Calculated properties

formula	symmetry	case	theory	remark	result	measured
Al2NP	R3m, rhombohedral	-2% uniaxial strain along [1-100]	MACE-MPA-0 (machine-learned potential)	-	volume 15.0 Å³ per atom	-
CdHgZn2S4	P3m1, trigonal	-1.2% biaxial strain in the (0001) plane	DFT-PBE	-	energy relative to the unstrained cell 2.279 meV/atom; mean in-plane stress, positive in tension -1.264 GPa	-
Ga3PAs2	Cm, monoclinic	Imm2 order	PET-OMat-S (machine-learned potential)	-	energy relative to the Cm order -2.206 meV/atom	-
B6N5P	R32, rhombohedral	-	MACE-MPA-0 (machine-learned potential)	doubtful: it includes the strain energy of another functional's geometry	formation energy -0.80 eV per atom	-
Cs2Cu2Cl3Br3	Cm, monoclinic	-	DFT-PBEsol	-	largest spin moment on one atom 0.449 μB	-
VAu4	I4/m, tetragonal	-1.2% biaxial strain in the (110) plane	DFT-PBE	-	density of states within about 0.2 eV of the Fermi level 0.890 states/eV per atom; spin polarisation near the Fermi level 66.93 %; largest spin moment on one atom 1.848 μB; energy relative to the unstrained cell 2.593 meV/atom; mean in-plane stress, positive in tension -1.877 GPa	unstrained VAu4 (I4/m): ordered moment = 1 μB (for V, pulsed-field magnetization)
ZrCoBi	F-43m, cubic	-0.75% uniaxial strain along [110]	GW (G₀W₀@PBE)	-	computed smallest direct gap 1.806 eV	-
1T-IrTe2	-	+2% biaxial strain in the (0001) plane	PBE+D3(BJ)	-	strain normal to the (0001) plane -1.969 %	-
ZrSiO4	C2/m, monoclinic	-	DFT-HSE06	-	computed band gap 6.08 eV	ZrSiO4 (amorphous): band gap = 6.0 eV
Ga2AlAs3	Imm2, orthorhombic	+4.5% biaxial strain in the (001) plane, other dimensions held	GLLB-SC	-	hole mass (harmonic mean over directions) 0.090 m_e	-
HfZrSe4	P-4m2, tetragonal	-	HSE06@PBE	-	computed band gap 1.11 eV	-
PdNi6Cu2Sn3	P-3m1	at 6 GPa	DFT-PBE	-	volume 13.2 Å³ per atom	-
CdHgZnSe3	Imm2, orthorhombic	-	DFT (LDA)	-	lowest optical phonon at the zone centre (negative if imaginary) 27.86 cm⁻¹	-
Cu2TlS2	I4/mmm, tetragonal	-	DFT-PBEsol	-	resistivity times mean free path, ρλ (along c) 45.38 10⁻¹⁶ Ω m²	-
LaAgTi2O6	P4/mmm	-	SCAN	doubtful: it includes the strain energy of another functional's geometry	formation energy -3.09 eV per atom	-
Sc2GaAlO6	R3, rhombohedral	-	DFT-PBEsol	doubtful: it includes the strain energy of another functional's geometry	formation energy -3.03 eV per atom	-